(100) Pb2SnSe3 surface (space group I4/mmm), 4.3 Å thick film by optB86b-vdW -> calculated minimum vertical band gap 1.360 eV; vs measured: Pb2SnSe3 (alloy, Fm-3m): band gap 0.1 eV (film, doped, 2 K, infrared Landau-level magneto-spectroscopy)
Y2ScAl2In3N8 (space group Cmm2) by PET-OMAD-S (machine-learned potential) -> average volume per atom 11.9 Å³ per atom